First-principles data

C15 NbCr2 in Fd-3m
functional: r2SCAN
average volume per atom: 13.8 Å³ per atom
lab value: volume = 14.13 Å³/atom (diffraction)

NaLiCO3 in P-6
functional: r2SCAN
average volume per atom: 10.7 Å³ per atom
lab value: NaLiCO3 (P1): volume = 10.78 Å³/atom (295 K, diffraction)

K4Nb3O8(OH)2 in Amm2, orthorhombic
functional: r2SCAN
average volume per atom: 12.2 Å³ per atom

antimony pentoxide in C2/c, monoclinic
functional: r2SCAN
average volume per atom: 14.7 Å³ per atom